Within DFT (LDA), Fe3Cu (Cmmm) is found to have a calculated bandgap of 0.00 eV.

Within DFT-PBE, Pb<sub>2</sub>HfTaO<sub>6</sub> (P4/mmm, #123) ((001) biaxial strain, ε = -1%) is found to have a calculated bandgap of 0.00 eV.

In experiments on PbWO4 (I41/a) at ambient pressure, the band gap is 4.7 eV (thermoluminescence and photocurrent). Within DFT-r2SCAN, stolzite (lead tungstate) (under 6 GPa pressure) is found to have a calculated bandgap of 3.28 eV.

Experimentally, unstrained LiTaO3 (R3c) has a band gap of 4.53 eV (powder, diffuse reflectance). paraelectric lithium tantalate (uniaxial strain ∥ [0001]: +2%, transverse dimensions constant) was studied in HSE06@PBE (remark: doubtful: the step to a band edge, which was taken from another method's bands, may not hold here), where its calculated bandgap equals 5.09 eV.

ZnCo<sub>2</sub>Se<sub>4</sub> (Fd-3m, #227) (cell parameters taken from ZnMn<sub>2</sub>Se<sub>4</sub>) was studied in DFT-PBE (remark: doubtful: the gap is so narrow that the bands may be crossed or inverted), where its calculated bandgap equals 0.10 eV.

In the lab, unstrained HfS2 (P-3m1) shows a band gap of 1.96 eV. Within PBE+D3(BJ), 1T-HfS2 (P-3m1) (-1.2% biaxial strain in the (0001) plane) is found to have a calculated bandgap of 0.79 eV.

Within DFT-PBE, BaSr<sub>2</sub>MgGe<sub>2</sub>O<sub>8</sub> (P-3m1, #164) ((0001) biaxial strain, ε = -1.5%) is found to have a calculated bandgap of 3.82 eV.

Within rVV10, VPtTe4 (P2/m) is found to have a calculated bandgap of 0.00 eV.